First-principles data

wurtzite LiBr in P63mc
functional: PBEsol
volume per atom: 25 Å³/atom
observed: LiBr (Fm-3m): volume = 20.81 Å³/atom (diffraction)

GeSnS₂Se₂, 2D sheet
functional: PBE
theoretical band gap: 0.4 eV

GaFeO₃ in R32
functional: AM05
theoretical minimum direct band gap: 0.755 eV
observed: GaFeO3 (rhombohedral, R3c): band gap = 2.26 eV (film, nanostructure, UV-vis absorption)

TbLaTe6, sheet
functional: r2SCAN
remark: doubtful
WF: 5.0 eV

Ca2Au2Pb in P4/mbm
functional: LDA
density of electronic states g(E) within roughly 0.2 eV on either side of the Fermi level: 0.416 states/eV per atom

MgCuO2 in P-6m2
functional: PBEsol+D3
remark: doubtful: it includes the strain energy of another functional's geometry
E_f: -1.6 eV/atom

hexagonal LaCl₃
functional: PBEsol
a: 7.427 Å
unit cell dimension c: 4.312 Å
mass per unit volume: 3.954 g/cm^3
nearest-neighbor distance averaged over all atoms: 2.916 Å
shortest Cl nearest-neighbour distance: 2.916 Å
distance from Cl to its farthest first-shell neighbor: 2.931 Å
observed: a = 7.483, c = 4.364 Å (hexagonal), density = 3.84 g/cm³ (anhydrous, given as relative density)

ScLuLa₂O₆ in P6̄m2, fixed Y₂LuScO₆ cell
functional: HSE06
theoretical band gap: 4.9 eV

defect chalcopyrite Ga₂CdSe₄ in I4̄, biaxial ε∥ = -2%, (001) plane
functional: PET-OMat-S+D3(BJ) (machine-learned potential)
E(ε) − E(0): 2.776 meV/atom
half-trace of the in-plane stress tensor (compression negative): -0.893 GPa

MnAg₂O₃ in Cmc2₁
functional: PBE+U
a: 10.12 Å
unit-cell parameter b: 6.221 Å
unit cell dimension c: 5.677 Å

Ge3Si5 in Cmm2, +0.8% uniaxial strain along [010]
functional: Tersoff (force field)
remark: without LO-TO splitting
highest optical phonon frequency at Γ: 514 1/cm

ZrHfO₄ in P4̄m2, +3% [110] uniaxial strain, lateral dimensions fixed
functional: HSE06@PBE
theoretical minimum direct band gap: 6.101 eV

TiW₃NbN₅ in P3m1, fixed NbW₃CrN₅ cell
functional: PBE
density of electronic states g(E) within roughly 0.2 eV on either side of the Fermi level: 0.458 states/eV per atom

In2BiBr in Imm2
functional: PBEsol
density of electronic states g(E) within roughly 0.2 eV on either side of the Fermi level: 0.301 states/eV per atom
mean Fermi speed: 7.032 10⁵ m/s

Ge₃Si in C2/m, +3% axial strain in the [001] direction
functional: r2SCAN
theoretical minimum direct band gap: 0.295 eV

Ni2GeSi in P21/m
functional: PBEsol
E_f: -0.5 eV/atom